Simulation summary

compound & space group & case & functional & remark & result & observed \\
\hline
common salt & - & (110) plane strained biaxially by +0.75% & HSE06@PBE & - & calculated band gap 6.39 eV & unstrained NaCl (NaCl structure, Fm-3m): band gap 8.5 eV (approximate value) \\
Ga3PAs2 & C2/m & C2/m order with 50% unlike pairs & GFN1-xTB (tight binding) & doubtful & energy relative to the C2/m order with 56% unlike pairs -0.150 meV/atom & - \\
Al5GePt4 & Cmmm, orthorhombic & - & r2SCAN & - & volume 15.2 Å³ per atom & - \\
MnMo & P4/nmm, tetragonal & in the unit cell of MnCr & PBEsol+SOC & - & net moment 0.37 μB per atom & - \\
chalcopyrite silver aluminum disulfide & - & [110]–[001] shear strain: +3% & PBEsol+D3(BJ) & - & calculated band gap 1.82 eV & AgAlS2 (I-42d): band gap 3.19 eV (the energy of the direct band-edge exciton, at 300 K, by thermoreflectance spectroscopy, on a single crystal) \\
Li2Na2O2S2Ti & C2/m, monoclinic & - & HSE06 & - & calculated band gap 1.11 eV & - \\
naphthalene & P21/c, monoclinic & pressure: 1.5 GPa & GLLB-SC & - & calculated band gap 4.23 eV & C10H8 (P21/c) at ambient pressure: optical gap 3.9 eV (lowest singlet exciton) \\
La2LiNbO6 & R3, rhombohedral & - & MACE-MPA-0 (machine-learned potential) & - & shear modulus (Hill average) 41.02 GPa; Young's modulus (Hill average) 99.72 GPa; elastic constant C11 162.4 GPa; elastic constant C12 68.22 GPa; elastic constant C13 22.03 GPa; elastic constant C33 60.18 GPa & - \\
C2H7N3S2 & P-1, triclinic & - & r2SCAN+D3(BJ) & - & calculated smallest direct gap 1.673 eV & - \\
O8P2PbZr & C2/m, monoclinic & - & rSCAN & doubtful: it includes the strain energy of another functional's geometry & energy of formation -2.72 eV per atom & - \\
Co5Hf4Y & P4/mmm, tetragonal & - & MVS & - & density of states within about 0.2 eV of the Fermi level 0.883 states/eV per atom & - \\
MgHgSe2 & Cc & - & PET-OMAD-S (machine-learned potential) & - & volume 27.4 Å³ per atom & - \\
CCoFe & P2/m, monoclinic & ↑↑ spin arrangement & r2SCAN & doubtful & volume 9.4 Å³ per atom & - \\
As2CuSb & I-42d, tetragonal & - & HSE06 & doubtful: it includes the strain energy of another functional's geometry & energy of formation 0.02 eV per atom & - \\
CdCu7 & Fm-3m, cubic & in the unit cell of Cu7In & PET-OMAD-S (machine-learned potential) & - & shear modulus (Hill average) 45.29 GPa; Young's modulus (Hill average) 121.7 GPa; elastic constant C11 159.8 GPa; elastic constant C12 114.1 GPa; elastic constant C44 71.37 GPa; Poisson's ratio (Hill average) 0.343 & - \\
Au5Mn2 & C2/m, monoclinic & ferromagnetic (010) planes stacked antiferromagnetically & r2SCAN & - & density of states within about 0.4 eV of the Fermi level 0.342 states/eV per atom; largest spin moment on one atom 4.270 μB; energy relative to the ferromagnetic start 74.66 meV per Mn atom & - \\